First-principles data

When tetragonal RhTi (space group P4/mmm, no. 123) is calculated with OFR2, the longitudinal sound velocity is 5.74 km s⁻¹, the transverse sound speed c<sub>T</sub> is 2.52 km s⁻¹ and the θ<sub>Debye</sub> is 347 K. Measurements on RhTi (phase not stated) find a Debye temperature of 383 K (calorimetric). When B1 niobium(IV) carbide is calculated with r2SCAN+rVV10, the longitudinal sound velocity is 8.84 km s⁻¹, the transverse sound speed c<sub>T</sub> is 5.29 km s⁻¹ and the θ<sub>Debye</sub> is 775 K. As measured, NbC (Fm-3m) has a Debye temperature of 761 K (calorimetric, per gram-atom basis, average or preferred value, low-temperature heat capacity). We ran PBE+D3 on tetragonal GdRh<sub>2</sub>Si<sub>2</sub> (space group I4/mmm, no. 139) and found that its longitudinal sound velocity is 5.86 km s⁻¹, its transverse sound speed c<sub>T</sub> is 3.38 km s⁻¹ and its θ<sub>Debye</sub> is 441 K. We ran revTPSS on hcp cadmium metal and found that its longitudinal sound velocity is 3.33 km s⁻¹, its transverse sound speed c<sub>T</sub> is 1.79 km s⁻¹ and its θ<sub>Debye</sub> is 212 K. Experimentally, it has a longitudinal speed of sound of 2.78 km/s (plate (bulk) velocity), a transverse speed of sound of 1.5 km/s (polycrystal, 293 K) and a Debye temperature of 209 K (low-temperature value). When 3C-silicon carbide (space group F-43m, no. 216) is calculated with optB86b-vdW, the longitudinal sound velocity is 12.1 km s⁻¹, the transverse sound speed c<sub>T</sub> is 7.68 km s⁻¹ and the θ<sub>Debye</sub> is 1138 K. In experiments on it, the longitudinal speed of sound is 11.2 km/s (cubic) and the Debye temperature is 1200 K (3C, 300 K). In experiments on SiC (phase not stated), the transverse speed of sound is 7750 m/s (ceramic, ultrasonic pulse-echo). When chalcopyrite zinc germanium arsenide is calculated with PBEsol, the longitudinal sound velocity is 4.77 km s⁻¹, the transverse sound speed c<sub>T</sub> is 2.74 km s⁻¹ and the θ<sub>Debye</sub> is 319 K. Experimentally, it has a transverse speed of sound of 2.73 km/s and a Debye temperature of 263 K (from elastic constants). When chalcopyrite cadmium germanium arsenide is calculated with r2SCAN+D3, the longitudinal sound velocity is 4.35 km s⁻¹, the transverse sound speed c<sub>T</sub> is 2.37 km s⁻¹ and the θ<sub>Debye</sub> is 267 K. Measurements on it find a longitudinal speed of sound of 3.78 km/s and a Debye temperature of 241 K (chalcopyrite, calorimetric, 0 K value, low-temperature specific heat). We ran rev-vdW-DF2 on wurtzite InN (space group P63mc) and found that its longitudinal sound velocity is 5.39 km s⁻¹, its transverse sound speed c<sub>T</sub> is 2.79 km s⁻¹ and its θ<sub>Debye</sub> is 369 K. As measured, it has a Debye temperature of 660 K (calorimetric, fit over narrow temperature range, heat capacity Debye fit). When hexagonal CdMg<sub>3</sub> (space group P6<sub>3</sub>/mmc, no. 194) is calculated with r²SCAN, the longitudinal sound velocity is 4.71 km s⁻¹, the transverse sound speed c<sub>T</sub> is 2.67 km s⁻¹ and the θ<sub>Debye</sub> is 318 K. Experimentally, it has a Debye temperature of 290 K (measured at about half the Debye temperature). We ran r2SCAN+D3 on β-gallium(II) sulfide and found that its longitudinal sound velocity is 4.11 km s⁻¹, its transverse sound speed c<sub>T</sub> is 2.41 km s⁻¹ and its θ<sub>Debye</sub> is 258 K. Experimentally, it has a Debye temperature of 215 K (hexagonal). We ran r2SCAN+rVV10 on rock salt hafnium mononitride and found that its longitudinal sound velocity is 6.08 km s⁻¹, its transverse sound speed c<sub>T</sub> is 3.48 km s⁻¹ and its θ<sub>Debye</sub> is 503 K. Experiment gives it a Debye temperature of 291 K (NaCl type, 298 K, diffraction, X-ray Debye-Waller factors). When zinc blende mercuric selenide (space group F-43m, no. 216) is calculated with BEEF-vdW, the longitudinal sound velocity is 2.67 km s⁻¹, the transverse sound speed c<sub>T</sub> is 1.26 km s⁻¹ and the θ<sub>Debye</sub> is 130 K. Experiment gives it a Debye temperature of 151 K (zincblende, from elastic constants, low-temperature limit). We ran r2SCAN+D4 on cubic La<sub>3</sub>Se<sub>4</sub> (space group I-43d, no. 220) and found that its longitudinal sound velocity is 4.02 km s⁻¹, its transverse sound speed c<sub>T</sub> is 1.99 km s⁻¹ and its θ<sub>Debye</sub> is 223 K. When it is measured, the Debye temperature is 195 K (calorimetric). We ran vdW-DF3-opt2 on TlGaTe2 (space group I4/mcm) and found that its longitudinal sound velocity is 2.60 km s⁻¹, its transverse sound speed c<sub>T</sub> is 1.49 km s⁻¹ and its θ<sub>Debye</sub> is 156 K. Experiment gives it a Debye temperature of 155 K (TlSe type). When orthorhombic BaFe<sub>2</sub>Se<sub>3</sub> (space group Pnma, no. 62) is calculated with r2SCAN+D4, the longitudinal sound velocity is 3.43 km s⁻¹, the transverse sound speed c<sub>T</sub> is 1.88 km s⁻¹ and the θ<sub>Debye</sub> is 212 K. Measurements on it find a Debye temperature of 205 K (orthorhombic, double chains of edge-sharing FeSe4 tetrahedra, single crystal, calorimetric, heat capacity). When fcc platinum is calculated with r²SCAN, the longitudinal sound velocity is 3.99 km s⁻¹, the transverse sound speed c<sub>T</sub> is 1.53 km s⁻¹ and the θ<sub>Debye</sub> is 209 K. Measurements on Pt (Fm-3m) find a longitudinal speed of sound of 3.96 km/s (298 K), a transverse speed of sound of 1681 m/s (polycrystal, 293 K) and a Debye temperature of 237 K (calorimetric). We ran vdW-DF-cx on L12 ZrRh3 (space group Pm-3m) and found that its longitudinal sound velocity is 6.02 km s⁻¹, its transverse sound speed c<sub>T</sub> is 3.35 km s⁻¹ and its θ<sub>Debye</sub> is 448 K. Experimentally, it has a Debye temperature of 436 K (calorimetric). We ran PBEsol on CaMn2O4 (space group Pbcm) and found that its longitudinal sound velocity is 6.58 km s⁻¹, its transverse sound speed c<sub>T</sub> is 3.81 km s⁻¹ and its θ<sub>Debye</sub> is 569 K. We ran r²SCAN on L10 FePt (space group P4/mmm) and found that its longitudinal sound velocity is 4.71 km s⁻¹, its transverse sound speed c<sub>T</sub> is 2.41 km s⁻¹ and its θ<sub>Debye</sub> is 331 K. When FePt (L1_0, P4/mmm) is measured, the Debye temperature is 340 K (correlated Debye model). When Mn2SiO4 (space group Pnma) is calculated with rVV10, the longitudinal sound velocity is 5.50 km s⁻¹, the transverse sound speed c<sub>T</sub> is 2.91 km s⁻¹ and the θ<sub>Debye</sub> is 417 K. In experiments on Mn2SiO4 (Pnma), the longitudinal speed of sound is 6.99 km/s (300 K, isotropic average, from elastic constants), the transverse speed of sound is 3.636 km/s (olivine, single crystal, 298 K, Hill average of single-crystal constants, resonance) and the Debye temperature is 535.2 K (olivine, single crystal, 298 K, from elastic constants, Hill average of single-crystal constants, resonance). We ran revPBE on hafnium indium carbide MAX phase and found that its longitudinal sound velocity is 4.70 km s⁻¹, its transverse sound speed c<sub>T</sub> is 2.86 km s⁻¹ and its θ<sub>Debye</sub> is 357 K. When it is measured, the Debye temperature is 330 K (211 MAX phase, calorimetric). We ran vdW-DF2 on cubic yttrium hexaboride (space group Pm-3m, no. 221) and found that its longitudinal sound velocity is 8.62 km s⁻¹, its transverse sound speed c<sub>T</sub> is 4.65 km s⁻¹ and its θ<sub>Debye</sub> is 660 K. When YB6 (Pm-3m) is measured, the Debye temperature is 570 K (diffraction, x-ray). When antifluorite magnesium silicide is calculated with LDA, the longitudinal sound velocity is 7.74 km s⁻¹, the transverse sound speed c<sub>T</sub> is 4.86 km s⁻¹ and the θ<sub>Debye</sub> is 583 K. Measurements on it find a Debye temperature of 450 K (300 K). We ran rev-vdW-DF2 on γ-lithium metaaluminate and found that its longitudinal sound velocity is 7.97 km s⁻¹, its transverse sound speed c<sub>T</sub> is 4.45 km s⁻¹ and its θ<sub>Debye</sub> is 669 K. In the lab, LiAlO2 (phase not stated) shows a Debye temperature of 676 K (calorimetric, low-temperature heat capacity). When alpha-dysprosium is calculated with BLYP, the longitudinal sound velocity is 2.89 km s⁻¹, the transverse sound speed c<sub>T</sub> is 1.66 km s⁻¹ and the θ<sub>Debye</sub> is 171 K. Measurements on Dy (P63/mmc) find a longitudinal speed of sound of 3.07 km/s, a transverse speed of sound of 1.7 km/s and a Debye temperature of 155 K (293 K, calorimetric). When chalcopyrite CdSnP2 (space group I-42d) is calculated with BLYP, the longitudinal sound velocity is 4.37 km s⁻¹, the transverse sound speed c<sub>T</sub> is 2.51 km s⁻¹ and the θ<sub>Debye</sub> is 271 K. Experimentally, it has a Debye temperature of 264 K (chalcopyrite). We ran optB88-vdW on haydeeite (Cl<sub>2</sub>Cu<sub>3</sub>H<sub>6</sub>MgO<sub>6</sub>) and found that its longitudinal sound velocity is 5.00 km s⁻¹, its transverse sound speed c<sub>T</sub> is 2.81 km s⁻¹ and its θ<sub>Debye</sub> is 416 K. We ran optB86b-vdW on rock-salt NaBr (space group Fm-3m) and found that its longitudinal sound velocity is 3.50 km s⁻¹, its transverse sound speed c<sub>T</sub> is 2.02 km s⁻¹ and its θ<sub>Debye</sub> is 222 K. Experiment gives NaBr (Fm-3m) a longitudinal speed of sound of 3.284 km/s (298 K), a transverse speed of sound of 1.928 km/s (rock salt, 298 K, Hill average of single-crystal elastic constants, ultrasonic pulse) and a Debye temperature of 225 K (rocksalt, calorimetric, low-temperature limit). When cubic cobalt diselenide (space group Pa-3, no. 205) is calculated with PBEsol, the longitudinal sound velocity is 5.57 km s⁻¹, the transverse sound speed c<sub>T</sub> is 3.24 km s⁻¹ and the θ<sub>Debye</sub> is 426 K. In experiments on CoSe2 (Pa-3), the Debye temperature is 345 K (calorimetric, low-temperature specific heat). When rhombohedral Al<sub>3</sub>H<sub>6</sub>KO<sub>14</sub>S<sub>2</sub> (space group R-3m, no. 166) is calculated with r²SCAN, the longitudinal sound velocity is 6.88 km s⁻¹, the transverse sound speed c<sub>T</sub> is 4.30 km s⁻¹ and the θ<sub>Debye</sub> is 654 K. When RbC8 (space group Fddd) is calculated with BEEF-vdW, the longitudinal sound velocity is 8.54 km s⁻¹, the transverse sound speed c<sub>T</sub> is 5.22 km s⁻¹ and the θ<sub>Debye</sub> is 279 K. Experiment gives RbC8 (Fddd) a Debye temperature of 361.9 K (calorimetric, low-temperature calorimetry). When marcasite-type chromium diantimonide is calculated with optB88-vdW, the longitudinal sound velocity is 4.32 km s⁻¹, the transverse sound speed c<sub>T</sub> is 2.56 km s⁻¹ and the θ<sub>Debye</sub> is 293 K. When CrSb2 (Pnnm) is measured, the Debye temperature is 291.1 K (single crystal, calorimetric, T^3 fit of low-temperature heat capacity).